Computed values

Task: estimate the PBE+D3(BJ) result for Mo3VS8 (P-6m2) (-1.5% isotropic strain within the (0001) plane).
Answer: theoretical band-gap energy 0.00 eV

Task: estimate the DFT-LDA result for Sr2MgWO6 (I4/m) (+1% uniaxial strain along [001]) (remark: doubtful).
Answer: harmonic average of the effective mass of holes over crystal directions 2.001 m_0

Q: What does r²SCAN+D4 give for In2Te5 (I4/m)?
A: The cell volume per atom is 34.9 Å^3/atom.
As measured, In2Te5 (C2/c) has a volume of 35.19 Å³/atom (diffraction).

Q: What does GGA-PBE give for KZn2Ga2 (P4/nmm)?
A: The formation energy is -0.04 eV per atom.

Task: estimate the GGA-PBEsol result for Mn2PtPd5 (P4/mmm) (-1.6% biaxial strain in the (110) plane).
Answer: a-axis length 3.848 angstrom, lattice parameter c 7.598 angstrom, density 12.36 g/cm3, average distance from each atom to its closest neighbor 2.678 angstrom, min. Pt–1NN distance 2.678 angstrom and maximum distance from Pt to its first-shell neighbors 2.763 angstrom

Task: estimate the GGA-PBEsol result for an ultrathin sheet of CdBr2 (remark: without LO-TO splitting).
Answer: top zone-centre optical mode 178 cm-1

Q: What does GGA-PBEsol give for ZrHfSiO6 (P2) (pressure: 2 GPa)?
A: The theoretical band-gap energy is 4.73 eV.

Q: What does HSE give for α-quartz GeO2 (P3121)?
A: The theoretical smallest valence-to-conduction band gap at the same k-point is 5.160 eV.
Measurements on it find a band gap of 6.6 eV (hexagonal, quartz type).

Task: estimate the CHGNet 0.3.0 (machine-learned potential) result for TaNbC2 (P-6) (-2.4% biaxial strain parallel to (0001), zero out-of-plane strain).
Answer: E_strained − E_unstrained 29.76 meV atom⁻¹ and half-trace of the in-plane stress tensor (compression negative) -16.14 GPa

Q: What does r²SCAN give for WMoCo6 (P-6m2)?
A: The magnetization M is 0.45 μB per atom.

Task: estimate the r²SCAN result for cubic GeTe.
Answer: theoretical band-gap energy 0.18 eV
Measurements on GeTe (distorted rock salt, R3m) find a band gap of 0.6 eV.

Q: What does r²SCAN give for NaPtVF6 (P42nm)?
A: The maximum atom-resolved spin moment is 1.860 μ_B.

Task: estimate the GGA-PBE result for MgCd2ZnTe4 (I-4) (-0.5% isotropic strain within the (001) plane).
Answer: harmonic average of the effective mass of holes over crystal directions 0.223 m_0, E_strained − E_unstrained 0.282 meV atom⁻¹ and half-trace of the in-plane stress tensor (compression negative) -0.215 GPa

Task: estimate the DFT-LDA result for WMoS2Se2 (P3m1) (uniaxially strained by +2% along [11-20]).
Answer: theoretical band-gap energy 0.00 eV
In the lab, WMoS2Se2 (alloy, P63/mmc) shows an optical gap of 1.74 eV (nanostructure, UV-Vis absorbance).

Q: What does PET-OMat-S (machine-learned potential) give for TiLi2Al (Fm-3m)?
A: The cell volume per atom is 14.9 Å^3/atom.

Task: estimate the PET-OMat-S (machine-learned potential) result for CoNi2B3 (C2/m).
Answer: B0 269 GPa